Crystal & Symmetry & Case & experiment & Theory & Remark & Result \\
\hline
tetragonal Nb$_2$Pd$_9$Sb & P4/mmm, #123 & neutral palladium on the niobium site, supercell of 24 atoms & - & DFT (PBEsol) & - & DOS within ~0.4 eV of E$_F$ 0.540 states/eV per atom \\
Hf2O & Pnnm & (010) surface, 8.5 Å film & - & LDA (VWN) & - & DOS within ~0.2 eV of E$_F$ 0.974 states/eV per atom \\
triclinic InGa$_6$P$_3$As$_4$ & P1, #1 & neutral vacancy on the gallium sublattice (site 6 of 6), pure-element reservoirs, 28-atom supercell & - & PBEsol+D3(BJ) & doubtful: it includes the strain energy of another functional's geometry & E$_f$ 3.8 eV \\
tetragonal AgAu$_2$VSe$_4$ & P$\bar{4}$2m, #111 & - & - & DFT (PBEsol) & doubtful & average electron effective mass 1.56 mₑ \\
tetragonal NpPd$_2$Si$_2$(100) slab & I4/mmm, #139 & t$_{film}$ = 4.0 Å & - & hybrid DFT (HSE06) & not the ground state & computed energy gap 0.0 eV \\
cubic BaZn(110) slab & Pm$\bar{3}$m, #221 & t$_{film}$ = 22.6 Å & - & DFT (r2SCAN) & - & workfunction 2.5 eV \\
tetragonal V$_8$Pt(101) slab & I4/mmm, #139 & t$_{film}$ = 8.6 Å & - & GAM & - & DOS within ~0.2 eV of E$_F$ 1.223 states/eV per atom \\
monoclinic AgCu$_3$Ni$_2$Sn$_2$ & C2/m, #12 & - & - & PET-OMat-S (machine-learned potential) & doubtful & atomic volume 15 Å³/atom \\
AuSbS2 & P-1 & Hf substituting for Sb, 1 in 8 & - & AM05 & doubtful: it includes the strain energy of another functional's geometry & ΔE$_{sub}$ -3.0 eV \\
Mg2Cd3Se2Te3 & Imm2 & (100) surface, 4.5 Å film & - & DFT-LDA & doubtful: it includes the strain energy of another functional's geometry & E$_{surf}$ 0.4 J/m² \\
hexagonal WB$_4$ & P6$_3$/mmc, #194 & neutral interstitial hydrogen, supercell of 40 atoms & - & TPSS & - & DOS within ~0.4 eV of E$_F$ 0.098 states/eV per atom \\
rhombohedral Na$_4$CdAs$_2$(11$\bar{2}$0) slab & R$\bar{3}$m, #166 & t$_{film}$ = 10.2 Å & - & HISS & doubtful: it includes the strain energy of another functional's geometry & E$_{surf}$ 0.4 J/m² \\
CaIrO4 & P21/c & - & - & DFT (r2SCAN) & - & DOS within ~0.4 eV of E$_F$ 0.443 states/eV per atom; degree of spin polarisation around E$_F$ 46.20 %; maximum atom-resolved spin moment 0.416 Bohr magnetons \\
roquesite (CuInS$_2$) & - & tellurium substitutional on indium, substituted fraction x = 1/8 & - & DFT (r2SCAN) & doubtful & net spin magnetic moment per cell 0.333 Bohr magnetons; maximum atom-resolved spin moment 0.072 Bohr magnetons \\
rhombohedral GaS & R$\bar{3}$m, #166 & cadmium substitutional on gallium, substituted fraction x = 1/14 & GaS (3-layer polytype, R-3m): band gap = 2.55 eV (film, room-temperature photoluminescence) & HSE06+D3(BJ) & - & computed widest band gap in the vicinity of the Fermi level 2.092 eV; computed HOMO-LUMO gap 0.000 eV \\
inverse perovskite Sr$_3$GeO & Pnma, #62 & selenium substitutional on oxygen, substituted fraction x = 1/8 & - & hybrid DFT (HSE06) & - & computed widest band gap in the vicinity of the Fermi level 1.103 eV; computed HOMO-LUMO gap 1.103 eV \\